formula; symmetry; case; theory; remark; result; expt.
Ca2Pt2Al; Immm; -; r2SCAN meta-GGA; -; "density of states at the Fermi level with spin-orbit coupling 0.36 per eV per atom; cohesive energy per atom with spin-orbit coupling (SOC) 4.65 eV per atom"; -
monoclinic Cs2AlP3O10; P21/c; -; r2SCAN meta-GGA; -; enthalpy of formation -2.6 eV per atom; -
orthorhombic Y2InSi2; Pbam; -; r2SCAN meta-GGA; -; V/N 22 Å³ per atom; -
tetragonal Mn2RhPt; P4/mmm; -; r2SCAN meta-GGA; -; "real dielectric function ε1(633 nm) 15; Im(ε) at 633 nm 42"; -
monoclinic P4O8; C2/c; -; r²SCAN+rVV10 shifted to the HSE06 gap; -; "refractive index in the long-wavelength limit 1.69; high-frequency dielectric constant ε∞ 2.86; optical constant n at 589 nm 1.71; long-wavelength Δn 0.079; Δn(589 nm) 0.084; reciprocal dispersive power 49"; -
RbAuBr3; C2/m; -; r²SCAN+rVV10; -; "shear modulus 5.9 GPa; Young's modulus 16.1 GPa; Poisson ratio 0.35; mass per unit volume 5.35 g/cm3; modulus of hydrostatic compression 17.8 GPa; elastic anisotropy index Aᵁ 4.1"; -
trigonal Cr4TiSe8; P-3m1; -; HSE06 hybrid DFT; -; computed band gap 0.0 eV; -
cubic Dy3S4; I-43d; -; r2SCAN meta-GGA; -; V/N 20 Å³ per atom; -
Sc4Ru2PtSn; R-3m; 99Ru Mössbauer spectrum; r2SCAN meta-GGA; -; "Ru Mössbauer shift δ (w.r.t. Ru metal) -0.15 mm/s; Mössbauer quadrupole coupling of ruthenium -0.06 mm/s; electric field gradient Vzz at Ru -0.75 ×10²¹ V/m²; η of the EFG at Ru 0.00"; -
tetragonal MgPd4; I4/m; -; r2SCAN meta-GGA; -; elastic stiffness C16 -26.3 GPa; -
monoclinic Rb2PrErTe4; P2/m; -; r²SCAN+rVV10 shifted to the HSE06 gap; 4f levels left out; "computed absorption onset relative to the band gap 0.69 eV; energy at which direct absorption first reaches 10 per micrometre 2.80 eV; α_dir(589 nm) 0.18 per μm; ideal solar conversion efficiency of a 0.5 micron thick PV cell without phonon-assisted absorption 11.4 %"; -
monoclinic NaCuScCl6; C2; -; r²SCAN+U; -; "electron occupation of the 3d subshell per copper atom 9.3; Cu 3d-band center vs. VBM (occupied states) -3.21 eV; electron occupation of the 3d subshell per scandium atom 1.5; electron occupation of the 3p subshell per chlorine atom 5.5; Cl 3p-band center vs. VBM (occupied states) -1.61 eV"; -
rhombohedral KPaSb2; R-3m; -; r²SCAN+rVV10 shifted to the HSE06 gap; -; "refractive index in the long-wavelength limit 3.36; high-frequency dielectric constant ε∞ 11.3; optical constant n at 589 nm 3.04; long-wavelength Δn 0.868; Δn(589 nm) 0.219; energy at which direct absorption first reaches 1 per micrometre 1.61 eV"; -
orthorhombic BiInS3; Pnma; -; r²SCAN+rVV10; -; "shear modulus 20.3 GPa; Young's modulus 52.6 GPa; Poisson ratio 0.30; mass per unit volume 5.84 g/cm3; modulus of hydrostatic compression 43.1 GPa; elastic anisotropy index Aᵁ 0.69"; -
monoclinic Rb2YGaSi4O12; C2/c; -; r2SCAN meta-GGA; -; "electron occupation of the 4p subshell per rubidium atom 6.0; Rb 4p-band center vs. VBM (occupied states) -8.61 eV; electron occupation of the 4d subshell per yttrium atom 1.1; Y 4d-band center vs. VBM (occupied states) -2.40 eV; electron occupation of the 4s subshell per gallium atom 0.5; Ga 4s-band center vs. VBM (occupied states) -6.42 eV"; -
rhombohedral GaTe; R3m; -; HSE06 hybrid DFT; -; "computed direct gap Eg^dir 1.44 eV; computed band gap including spin-orbit coupling 0.87 eV; computed lowest direct energy gap with spin–orbit effects 1.33 eV"; "GaTe (C2/m): band gap = 1.69 eV (298 K); GaTe (P63/mmc): smallest direct gap = 1.45 eV (film, optical transmission)"
orthorhombic Zr6C2O; Pnnm; -; r2SCAN meta-GGA; -; "perceptual lightness L* 71; CIELAB red-green coordinate a* 3; CIE 1976 b* coordinate 2; chroma (C*ab) 4"; -
Ti2WAl; P4/mmm; -; r2SCAN meta-GGA; metallic, and in good metals electrons carry most of the heat; "electronic thermal conductivity LσT at 300 K (Wiedemann–Franz) 29 W/(m·K); B/G 1.92; compressional wave velocity 5.72 km s⁻¹; transverse sound velocity 3.17 km s⁻¹; Debye sound velocity vD 3.54 km s⁻¹; Debye temperature 417 K; minimum phonon thermal conductivity 1.1 W/(m·K)"; -
monoclinic Sr4Sn5Si2; P2/m; -; r2SCAN meta-GGA; -; "unscreened Drude plasma energy 3.06 eV; unscreened plasma energy (minimum over polarisation directions) 2.71 eV; lowest plasmon frequency 12.02 eV; −ε1/ε2 at 633 nm 0.12; total solar absorptance of an opaque surface 47 %; daylight transmittance of a 10 nm film 30 %"; -
tetragonal Sr2Ir3InSn4; P-4m2; Sn-119 Mossbauer data; r2SCAN meta-GGA; -; mean IS (vs. CaSnO3 or SnO2) 1.67 mm/s; -
monoclinic K2Y2TeS6; C2/m; -; r²SCAN + SOC; -; "spin-orbit-induced spin splitting in the valence band 0.00 meV; valence-band linear Rashba/Dresselhaus spin-splitting coefficient 0.00 eV Å; spin splitting of the conduction band 0.00 meV; spin-splitting coefficient αCB 0.00 eV Å"; -
orthorhombic Co13Zn3; Amm2; -; r2SCAN meta-GGA; -; "ρλ product along the least favorable axis 13.1 ×10⁻¹⁶ Ω m²; transport spin polarization 86 %"; -
C22H26Cd2N8O18; P-1; -; r²SCAN+rVV10; -; "elastic stiffness C44 7.8 GPa; elastic stiffness C55 10.3 GPa; elastic stiffness C66 9.9 GPa; elastic stiffness C14 -0.3 GPa; elastic stiffness C15 -4.6 GPa; elastic stiffness C16 -2.5 GPa"; -
tetragonal Ba3SrCa2Mo2O12; P-4m2; -; r2SCAN meta-GGA; -; "electron occupation of the 5p subshell per barium atom 5.9; Ba 5p-band center vs. VBM (occupied states) -10.83 eV; electron occupation of the 4d subshell per molybdenum atom 3.3; Mo 4d-band center vs. VBM (occupied states) -3.98 eV; electron occupation of the 2p subshell per oxygen atom 5.1; O 2p-band center vs. VBM (occupied states) -1.80 eV"; -
monoclinic SnIrS3; P21/m; -; r²SCAN+rVV10; -; "elastic stiffness C44 13.3 GPa; elastic stiffness C55 15.6 GPa; elastic stiffness C66 39.8 GPa; elastic stiffness C15 1.9 GPa; elastic stiffness C25 1.0 GPa; elastic stiffness C35 1.6 GPa"; -
RbUTaO6; Imma; -; r²SCAN shifted to the HSE06 gap; -; "RI at 589 nm (along a) 2.05; RI at 589 nm (along b) 2.04; c-axis refractive index at 589 nm 2.02"; -
monoclinic CsCmW2O8; C2/c; -; r2SCAN meta-GGA; -; V/N 14 Å³ per atom; -
tetragonal La2MgCu4Ga3; P-4m2; -; r2SCAN meta-GGA; -; "perceptual lightness L* 77; CIELAB red-green coordinate a* 3; CIE 1976 b* coordinate 2; chroma (C*ab) 4"; -
tetragonal K2NiRhF6; I4/mmm; -; r²SCAN+U; -; "Ni magnetic moment 1.71 μ_B; Rh magnetic moment -0.65 μ_B"; -
orthorhombic Y4C2Te; Cmcm; -; r2SCAN meta-GGA; -; compression modulus 90 GPa; -
orthorhombic VSb; Pnma; -; r2SCAN meta-GGA; -; "electron occupation of the 3d subshell per vanadium atom 3.9; V 3d-band center vs. VBM (occupied states) -1.36 eV; electron occupation of the 5s subshell per antimony atom 1.6; Sb 5s-band center vs. VBM (occupied states) -9.50 eV; electron occupation of the 5p subshell per antimony atom 3.7; Sb 5p-band center vs. VBM (occupied states) -2.89 eV"; -
Ir4Al; I4/m; -; r2SCAN meta-GGA; -; compression modulus 310 GPa; -